Computed values

| formula | space group | case | method | remark | result | experiment |
|---|---|---|---|---|---|---|
| IrPtGeSi | Pmc2$_{1}$, #26 | Ir$_\text{Si}$ (q = 0) defect, 32-atom cell, chemical potentials of the pure elements | GGA-PBE | doubtful: it includes the strain energy of another functional's geometry | formation energy 3.68 eV | - |
| ZrTaC$_{2}$ | R$\bar{3}$m, #166 | - | GGA-PBEsol | - | mean atomic volume 11.7 Å³/atom | - |
| Ti$_{3}$CN$_{2}$ | Immm, #71 | - | GGA-PBEsol | - | DOS near E$_{F}$ (about ±0.2 eV) 0.354 states/eV per atom | - |
| SnPtS2Te2 | P3m1 | - | PBE+D3(BJ) | - | mean atomic volume 22.9 Å³/atom | - |
| diamond cubic Si | Fd-3m | - | HSE06@PBE | - | calculated maximum gap around the Fermi energy 1.281 eV; calculated energy of the lowest unoccupied state relative to the highest occupied state 1.281 eV | band gap 1.1 eV (diamond cubic) |
| NbAs2 | C2/m | - | LDA | doubtful: it includes the strain energy of another functional's geometry | E$_{f}$ -0.58 eV/atom | - |
| Na$_{2}$SrCdSb$_{2}$ | Pmc2$_{1}$, #26 | Cd$_\text{Sr}$ (q = 0) defect, 24-atom cell, chemical potentials of the pure elements | r²SCAN | - | formation energy 2.70 eV | - |
| KFeF3 | I4/mcm | neutral K vacancy, 30-atom cell | GGA-PBEsol | - | average displacement of first-nearest-neighbor atoms away from the defect site 0.052 angstrom; maximum host-atom displacement Δr$_{max}$ 0.116 angstrom | - |
| HgZn$_{4}$Se$_{4}$Te(100) | Imm2, #44 | 4.2 Å thick layer | r2SCAN+D4 | doubtful: it includes the strain energy of another functional's geometry | γ$_{surf}$ 0.35 J/m² | - |
| FeCo$_{2}$Ni$_{2}$ | C2/m, #12 | - | GGA-PBE | doubtful: it includes the strain energy of another functional's geometry | E$_{f}$ 0.01 eV/atom | - |
| Na$_{3}$Li$_{3}$Cl$_{4}$I$_{2}$(110) | P2/m, #10 | 6.9 Å thick layer | HSE06@PBE | - | calculated band gap E$_{g}$ 5.02 eV | - |
| ordered Ta$_{0.8}$Nb$_{0.2}$N | P$\bar{6}$m2, #187 | - | r²SCAN | - | unit cell dimension a 2.939 angstrom; c-axis lattice parameter 14.42 angstrom | - |
| rocksalt PbTe | - | - | LAK | - | calculated band gap E$_{g}$ 1.37 eV | band gap 0.31 eV (direct) |
| GeSi$_{2}$ | P3m1, #156 | - | GGA-PBEsol | - | unit cell dimension a 3.902 angstrom; c-axis lattice parameter 19.11 angstrom | - |
| Th$_{2}$CoN$_{3}$(100) | Immm, #71 | 7.0 Å thick layer | GGA-PBEsol | - | DOS near E$_{F}$ (about ±0.2 eV) 0.413 states/eV per atom; spin polarization ratio near the Fermi energy 19.93 % | - |
| ordered Sc$_{0.5}$Al$_{0.5}$N(11$\bar{2}$0) | P3m1, #156 | 10.0 Å thick layer | GGA-PBEsol | - | EA 2.08 eV | - |